Calculations on monoclinic CuLi3C2O6 (C2/m, monoclinic) (at a pressure of 12 GPa) with DFT-r2SCAN yield a calculated smallest direct gap of 1.800 eV.
Calculations on trigonal Ga3P2Sb (P3m1, trigonal) with MS2 (remark: doubtful: the gap is so narrow that the bands may be crossed or inverted) yield a calculated smallest direct gap of 0.129 eV. When Ga3P2Sb (alloy, F-43m) is measured, the band gap is 1.65 eV (film).
With DFT-PBEsol, we obtain for cubic La2O3 (Ia-3) (+2.4% biaxial strain in the (111) plane, other dimensions held) a calculated smallest direct gap of 3.544 eV. As measured, La2O3 (C-form, Ia-3) has an optical gap of 5.6 eV (film, onset of strong absorption, UV absorption edge).
Calculations on trigonal Al2GaAsSb2 (P3m1, trigonal) with B3PW91 yield a calculated smallest direct gap of 1.066 eV.
With vdW-DF-C09, we obtain for rhombohedral zinc silicon nitride (ZnSiN2) (R3m, rhombohedral) a calculated smallest direct gap of 0.710 eV.
Calculations on a sheet of BiSbI6 (+0.8% biaxial strain in its plane) with DFT-HSE06 yield a calculated smallest direct gap of 3.083 eV.
Calculations on trigonal ordered Mg0.25Zn0.75O (P3m1, trigonal) ((11-20) biaxial strain, ε = -2.4%) with optB88-vdW yield a calculated smallest direct gap of 1.386 eV. Measurements on Mg0.25Zn0.75O (alloy, wurtzite, P63mc) find a band gap of 3.8 eV (film, 300 K, optical absorption).
Calculations on monoclinic AlGa5N6 (Cm, monoclinic) ((100) biaxial strain, ε = +3%) with RPBE yield a calculated smallest direct gap of 1.504 eV.
Calculations on tetragonal ordered Cd0.5Zn0.5O (P-4m2, tetragonal) ((001) biaxial strain, ε = +1.2%) with DFT-HSE06 yield a calculated smallest direct gap of 1.474 eV.
With DFT (LDA), we obtain for trigonal ordered W0.5Mo0.5S1.75Se0.25 (P3m1, trigonal) ((0001) biaxial strain, ε = -2%) a calculated smallest direct gap of 1.356 eV.
Calculations on monoclinic hafnium(IV) selenide (HfSe2) (P2_1/c, monoclinic) (biaxially strained by +2% in the (100) plane, cell otherwise fixed) with HSE06@PBE yield a calculated smallest direct gap of 1.812 eV. In the lab, unstrained HfSe2 (1T, P-3m1) shows a smallest direct gap of 2.02 eV (reflectivity).
With PBE+D3(BJ), we obtain for wurtzite ZnS (P63mc) (+2% biaxial strain in the (10-10) plane) a calculated smallest direct gap of 1.838 eV. Measurements on unstrained ZnS (2H, P63mc) find a band gap of 3.91 eV (2 K, gap at Gamma).
With B3LYP, we obtain for Li4AgBr5 (I4/mmm) (at 2 GPa) a calculated smallest direct gap of 5.141 eV.
Calculations on rhombohedral ordered Mg0.2Zn0.8O (R-3m, rhombohedral) with DFT-HSE06 yield a calculated smallest direct gap of 3.174 eV. In the lab, Mg0.2Zn0.8O (alloy, Fm-3m) shows a smallest direct gap of 4.73 eV (film, abstract says band gap).
Calculations on gallium monophosphide (GaP) with DFT-r2SCAN yield a calculated smallest direct gap of 2.354 eV. Experimentally, it has a smallest direct gap of 2.78 eV (E0 end point of the alloy series).
Calculations on cubic Tl3PBr6 (Fm-3m, cubic) (at a pressure of 1 GPa) with DFT-PBE yield a calculated smallest direct gap of 0.341 eV.
Calculations on trigonal Al3P2As (P3m1, trigonal) with HSE06@PBE yield a calculated smallest direct gap of 3.245 eV.
Calculations on orthorhombic ordered Sn0.5Ge0.5O2 (Cmmm, orthorhombic) (shear strain of +1.5% between the [010] and [001] directions) with GW (G0W0@PBE) yield a calculated smallest direct gap of 2.092 eV.
With DFT-PBE, we obtain for Sr2PtTeO6 (C2/m) a calculated smallest direct gap of 2.229 eV.
With GW (G0W0@PBE), we obtain for trigonal ordered Mg0.5Zn0.5O (P3m1, trigonal) (at a pressure of 2.5 GPa) a calculated smallest direct gap of 3.468 eV. When Mg0.5Zn0.5O (alloy, P63mc) is measured, the band gap is 4.5 eV (film).
With revTPSS, we obtain for rhombohedral WGa3Sc3O12 (R3, rhombohedral) a calculated smallest direct gap of 3.334 eV.
With mBJ, we obtain for HfSi2N4 (I-42d) a calculated smallest direct gap of 4.143 eV.
With GW (G0W0@PBE), we obtain for trigonal ordered Al0.25Ga0.75N (P3m1, trigonal) (ε_[11-20] = -0.75%, uniaxial) a calculated smallest direct gap of 3.581 eV. When Al0.25Ga0.75N (alloy, P63mc) is measured, the band gap is 3.95 eV (film, 106 nm, 300 K, spectroscopic ellipsometry).
Calculations on AlInN2 (P2/m) (P2/m order with 56% unlike pairs) with DFT-PBEsol yield a calculated smallest direct gap of 1.921 eV. Experimentally, Al0.5In0.5N (alloy, wurtzite, P63mc) has an optical gap of 2.56 eV (film, sputtered on sapphire, degenerate n-type 10^20-10^21 cm-3, Burstein-Moss shifted).